Computed values

Crystal  Space group  System  Method  Remark  Result  lab value
TaZr3SnO10  R3m  -  DFT (PBEsol)  -  ΔHf -2.96 eV per atom  -
NbCo2  P6_3/mmc  ε = -1.5% along [0001], all other strain components zero  MACE-MPA-0 (machine-learned potential)  -  strain energy 2.478 meV per atom; uniaxial normal stress (compression negative) -4.218 GPa  -
Au2HgSiSSe3  Cm  -  optB88-vdW+U  -  effective mass of electrons 0.37 m₀  -
hexagonal WC  P-6m2  -  DFT (LDA)  -  second-order elastic constant C33 1032 GPa; second-order elastic constant C44 336.6 GPa; polycrystalline Poisson's ratio ν (Hill average) 0.211; polycrystalline longitudinal sound velocity 7.240 km s⁻¹; vt (polycrystal) 4.382 km s⁻¹; ΘD (elastic) 665.9 K  C33 972 GPa (single crystal, ultrasonic pulse-echo), C44 328 GPa (single crystal), Poisson's ratio 0.22 (hexagonal), longitudinal speed of sound 6900 m/s, transverse speed of sound 4.3 km/s (ceramic, hot-pressed, 2.8 wt% W2C, about 1% porosity), Debye temperature 493 K (calorimetric)
C14F8S2  P21/c  -  HSE06+D3  -  average F-site bond length (first coordination sphere) 1.334 Å  -
TiNiZn5  P4/mmm  +2.4% biaxial strain in the (001) plane  DFT (PBEsol)  doubtful  strain energy 3.684 meV per atom  -
Na2CoS2  Ibam  -  HISS  doubtful: it relaxed to a cell whose proportions differ from the given one's by over 8%  net magnetization 0.60 Bohr magnetons per atom  -
Sr2CdZnO2Te2  P3m1  -  SCAN+rVV10  -  computed electronic band gap 1.72 eV  -
TiMoN  I4_1md  +1% [110] uniaxial strain  DFT (r2SCAN)  -  unit-cell parameter a 4.247 Å; lattice parameter c 8.015 Å; mass per unit volume 7.252 g/cc; average nearest-neighbor distance 2.066 Å; minimum first-shell coordination distance d_min of Ti 2.057 Å; maximum distance from Ti to its first-shell neighbors 2.124 Å  -
BaCu2O2  I4_1/amd  -  DFT (PBEsol)  -  mean atomic volume 16.1 Å3/atom  volume 16.48 Å³/atom (diffraction)
VWIn  P3m1  -  TPSS  -  ΔHf 0.27 eV per atom  -
CaEuFe4Si4  Cmmm  -3% (010) biaxial strain  DFT (r2SCAN)  -  DOS within ~0.2 eV of EF 0.554 states/eV per atom; degree of spin polarisation around EF 62.95 %; largest single-site spin moment (m_max) 6.674 μ_B  -